Simulation summary

At the PET-OMat-S (machine-learned potential) level, Cr₂Ti₃N₅(100) [C2/m] (film 4.2 angstroms in thickness) shows a specific surface energy of 2.1 J/m^2.

At the PBEsol level, Sr₃LiSbO₆ [R-3c] shows a relative permittivity εr (electronic contribution, averaged over directions) of 3.708, a directionally averaged long-wavelength refractive index of 1.926 and a double refraction (ne − no) of -0.024.

According to MACE-MPA-0 (machine-learned potential), Al₅Ag₂Ni(110) [Pmm2] (film 11.6 angstroms in thickness) has a specific surface energy of 0.6 J/m^2.

At the optB88-vdW level, Al₂GaInSc₂N₆ [C2] (remark: doubtful: it includes the strain energy of another functional's geometry) shows a formation energy per atom of -1.1 eV atom⁻¹.

At the r2SCAN level, AlInAsP(11-20) [P3m1] (film 6.2 angstroms in thickness) shows a computed smallest valence-to-conduction band gap at the same k-point of 1.688 eV.

At the MACE-MPA-0+D3(BJ) (machine-learned potential) level, thortveitite-type In₂Si₂O₇ shows an average volume per atom of 12 Å^3/atom. Experimentally, it has a volume of 11.89 Å³/atom (300 K, diffraction).

According to PET-MAD-S 1.6 (machine-learned potential), WGeSi(001) [Cmcm] (film 9.3 angstroms in thickness) has a specific surface energy of 1.7 J/m^2.

At the PBEsol level, alpha-Tb(0001) (film 5.6 angstroms in thickness) shows a net magnetic moment μ of 6.2 Bohr magnetons per atom.

At the PBE level, Ta₂O₅(100) [Cmmm] (film 3.9 angstroms in thickness) shows a conduction band minimum below the vacuum level of 3.8 eV. When Ta2O5 (phase not stated) is measured, the electron affinity is 3.3 eV.

According to vdW-DF-cx, CuGaBr4 [C2/m] has a formation energy per atom of -0.9 eV atom⁻¹.

According to r2SCAN, ε-FeSi(001) [P2₁3] (film 8.8 angstroms in thickness) has a net magnetic moment μ of 0.7 Bohr magnetons per atom.

At the PBE+D3(BJ) level, t-Te(0001) (film 6.0 angstroms in thickness) shows an IP of 5.5 eV. Experiment gives Te (P3121) an ionisation energy of 4.9 eV (sum of gap and electron affinity).